Simulation summary

GGA-PBEsol gives Ga3AlO6 [Cm] (-1% uniaxial strain along [010]) a volume of 10.3 Å³ per atom.

GFN1-xTB (tight binding) predicts that IrRu6 [P-3m1] (-0.8% biaxial strain in the (10-10) plane) has a volume of 14.1 Å³ per atom.

PW91 gives ordered GaP0.5As0.5 [P-4m2] (-0.5% biaxial strain in the (100) plane) a volume of 22.5 Å³ per atom.

PET-OMat-S (machine-learned potential) predicts that Ta3Ti3C4Si2 [P3m1] (+1.6% biaxial strain in the (0001) plane) has a volume of 12.8 Å³ per atom.

MACE-MPA-0 (machine-learned potential) predicts that VTaC [P3m1] has a volume of 12.6 Å³ per atom.

r²SCAN predicts that Ge2Sb2S5 [Cm] (-1% biaxial strain in the (001) plane) has a volume of 23.6 Å³ per atom.

r2SCAN+rVV10 predicts that ordered W0.5Mo0.5Te2 [P-6m2] has a volume of 25.7 Å³ per atom.

GFN1-xTB (tight binding) gives AlB7P8 [P-6m2] (at 2 GPa) a volume of 15.9 Å³ per atom.

GGA-PBEsol gives NbTiN2 [C2/m] (-1.5% uniaxial strain along [010]) a volume of 9.8 Å³ per atom.

In experiments on TiO2 (P42/mnm), the volume is 10.41 Å³/atom (diffraction). GGA-PBE gives TiO2 [Pnma] a volume of 17.0 Å³ per atom.

Experimentally, LuBO3 (R-3c) has a volume of 11.31 Å³/atom (diffraction). GGA-PBE predicts that calcite LuBO3 has a volume of 11.6 Å³ per atom.

PET-MAD-S 1.6+D3(BJ) (machine-learned potential) gives ordered RuGe0.75Si0.25 [R3] (-0.5% biaxial strain in the (0001) plane) a volume of 13.7 Å³ per atom.

PET-OMAD-S (machine-learned potential) gives MgZnF4 [Cmmm] (-2.25% biaxial strain in the (001) plane) a volume of 11.0 Å³ per atom.

GGA-PBE predicts that CuGe3Te4 [Cmmm] has a volume of 25.2 Å³ per atom.

PET-OMAD-S (machine-learned potential) gives ordered GaTe0.5S0.5 [Fmmm] a volume of 23.6 Å³ per atom.

MACE-MPA-0 (machine-learned potential) predicts that Na6SiSe [P-6m2] has a volume of 26.6 Å³ per atom.

Stillinger-Weber (force field) predicts that ordered Cd0.5Zn0.5S [P3m1] has a volume of 22.2 Å³ per atom.

GGA-PBEsol gives ordered Sn0.4Ge0.3Si0.3 [Imm2] a volume of 26.9 Å³ per atom.

GGA-PBE predicts that ZrMoIr2Si2 [Pmc21] (at 4 GPa) has a volume of 15.1 Å³ per atom.

Experiment gives Si3N4 (P63/m) a volume of 10.39 Å³/atom (200 K, diffraction). PBE+D3 predicts that spinel Si3N4 has a volume of 8.4 Å³ per atom.

LDA gives PbGe [P63mc] (+1.5% biaxial strain in the (11-20) plane) a volume of 29.8 Å³ per atom.

GGA-PBEsol predicts that TiFeBiPbO6 [Imm2] (+3% biaxial strain in the (001) plane) has a volume of 13.2 Å³ per atom.

rigid-ion Morse (force field) predicts that SnZrSr2O6 [I4/m] has a volume of 13.7 Å³ per atom.

PBE+D3(BJ) predicts that AuInNF [R3m] has a volume of 15.4 Å³ per atom.